Simulation summary

[PET-OMAD-S (machine-learned potential)] AuZn (P-6m2): volume = 17.9 Å³ per atom [experiment: AuZn (Pm-3m): volume 16.23 Å³/atom (diffraction)]